Task: estimate the DFT-PBEsol result for C4N3OZr8 [R-3m, no. 166].
Answer: electronic density of states near the Fermi level (within about 0.4 eV) 0.263 states/eV per atom

Task: estimate the DFT-HSE06 result for RbZnAuTe2 [Cmme].
Answer: theoretical density 5.817 g/cc, average nearest-neighbor distance 2.882 Å, a 6.595 Å, unit-cell edge length b 14.56 Å, c lattice constant 7.168 Å and mean nearest-neighbour (NN) distance of zinc for a coordination number of 4 2.699 Å

Q: What does DFT-HSE06 give for a substitutional cadmium impurity at the vanadium site (Cd_V) in tetragonal LaO4V [I41/amd, no. 141] (1/6 substitution) (remark: doubtful: the cells may be in different spin or electronic states, so their differences needn't come from the stated change)?
A: The calculated maximum gap around the Fermi energy is 3.735 eV.
Experiment gives undoped LaO4V (monoclinic monazite, P21/c) a band gap of 3.5 eV (powder).

Q: What does SevenNet-l3i5 (machine-learned potential) give for O3TiTl2 [Pnma, no. 62]?
A: The volume per atom is 21 Å³ per atom.

Task: estimate the DFT-PBEsol result for the MoTa(010) surface [C2/m, no. 12] (9.0 Å slab).
Answer: electronic density of states near the Fermi level (within about 0.2 eV) 0.856 states/eV per atom

Task: estimate the DFT-PBEsol result for La3RuSn [P21/m, no. 11].
Answer: wavenumber of the lowest-lying optical phonon at the Brillouin zone centre (negative if imaginary) 41.99 1/cm

Task: estimate the DFT-PBEsol result for C40 Si2Ti [P6222, no. 180].
Answer: electronic density of states near the Fermi level (within about 0.4 eV) 0.415 states/eV per atom

Task: estimate the MACE-MPA-0 (machine-learned potential) result for the (110) surface of Pd3CuGa2 [P4/mmm] (4.4 Å film).
Answer: surface formation energy 0.9 J/m2

Task: estimate the r²SCAN+SOC result for the Mo13V2(100) surface [P-1, no. 2] (10.2 Å slab) (remark: doubtful: it includes the strain energy of another functional's geometry).
Answer: surface formation energy 3.4 J/m2

Task: estimate the DFT-PBEsol result for Mo4Nb3W [P4/mmm, no. 123].
Answer: bulk modulus B 248 GPa

Q: What does DFT-r2SCAN give for a neutral vacancy on the oxygen sublattice (VO) in O6RuScSr2 [R-3, no. 148] (30 atoms/cell) (remark: not the ground state)?
A: The cell spin magnetic moment is 7 μB and the max. atomic spin moment ms is 1.540 μB.

Task: estimate the WC result for the Ca3GaZn2(10-10) surface [P-3m1, no. 164] (13.3 Å slab).
Answer: workfunction 2.3 eV